First-principles data

Fe₂CoPd (Cmcm, no. 63)
functional: DFT (PBEsol)
unit-cell edge length a: 5.779 angstrom
b lattice parameter: 8.345 angstrom
c: 4.052 angstrom
theoretical density: 9.418 g/cm³
nearest-neighbor distance averaged over all atoms: 2.440 angstrom
shortest interatomic distance: 2.411 angstrom

tantala (Pbam, no. 55), Hf replacing Ta, 1 of 8 replaced
functional: DFT (PBEsol)
unit-cell edge length a: 5.913 angstrom
b lattice parameter: 12.05 angstrom
c: 3.667 angstrom
doped-site bond distance d_avg, averaged over the 5 nearest neighbours: 2.003 angstrom
lattice volume change on a per-atom basis: 7.231 %

Ge₃Si₃N₈ (Pm, no. 6)
functional: DFT (PBEsol)
unit-cell edge length a: 7.844 angstrom
b lattice parameter: 3.006 angstrom
c: 7.872 angstrom
β (conventional cell): 119.6 °

TiMoAg₂Al₄ (P4/mmm, no. 123), Ta replacing Mo, 1 of 4 replaced
functional: DFT (PBEsol)
unit-cell edge length a: 4.471 angstrom
c: 6.271 angstrom
doped-site bond distance d_avg, averaged over the 8 nearest neighbours: 2.735 angstrom
lattice volume change on a per-atom basis: 0.882 %

NaLiAsPN4 (I-4), O substituting for N, 1 in 16
functional: DFT (PBEsol)
unit-cell edge length a: 4.971 angstrom
c: 7.138 angstrom
doped-site bond distance d_avg, averaged over the 2 nearest neighbours: 1.758 angstrom
lattice volume change on a per-atom basis: 1.174 %

Cd2SnO4 (Pbam)
functional: DFT (PBEsol)
unit-cell edge length a: 5.578 angstrom
b lattice parameter: 9.918 angstrom
c: 3.199 angstrom
theoretical density: 7.647 g/cm³
nearest-neighbor distance averaged over all atoms: 2.132 angstrom
shortest interatomic distance: 2.059 angstrom
experimental value: a = 5.546, b = 9.888, c = 3.193 Å (diffraction, on the paper's own axes)

LaLuS₃ (P2₁/m, no. 11)
functional: DFT (PBE)
unit-cell edge length a: 6.886 angstrom
b lattice parameter: 4.254 angstrom
c: 8.483 angstrom
theoretical density: 5.503 g/cm³
nearest-neighbor distance averaged over all atoms: 2.737 angstrom
β (conventional cell): 95.32 °

magnesium iodide, Cu replacing Mg in a sheet, 1 of 12 replaced
functional: r2SCAN meta-GGA
unit-cell edge length a: 4.170 angstrom
vertical height h between the lowest and highest atoms: 3.344 angstrom
doped-site bond distance d_avg, averaged over the 6 nearest neighbours: 2.837 angstrom
per-atom area change ΔA/A_0: -0.757 %

BaInBO₃F₂ (P-62c, no. 190), Zn replacing B, 1 of 6 replaced
functional: DFT (PBEsol)
unit-cell edge length a: 5.087 angstrom
c: 9.571 angstrom
doped-site bond distance d_avg, averaged over the 3 nearest neighbours: 1.815 angstrom
lattice volume change on a per-atom basis: 2.162 %

In2Te2S (Cm), Si substituting for In (next to 1 S and 3 Te), 1 in 12
functional: DFT (PBE)
unit-cell edge length a: 14.23 angstrom
b lattice parameter: 4.301 angstrom
c: 6.144 angstrom
doped-site bond distance d_avg, averaged over the 4 nearest neighbours: 2.473 angstrom
lattice volume change on a per-atom basis: -0.321 %

MnB2MoO6 (R-3)
functional: DFT (PBEsol)
unit-cell edge length a: 4.715 angstrom
c: 15.01 angstrom

AuAg (R-3m, no. 166)
functional: DFT (PBEsol)
unit-cell edge length a: 2.881 angstrom
c: 14.01 angstrom
theoretical density: 15.08 g/cm³
nearest-neighbor distance averaged over all atoms: 2.867 angstrom
shortest interatomic distance: 2.867 angstrom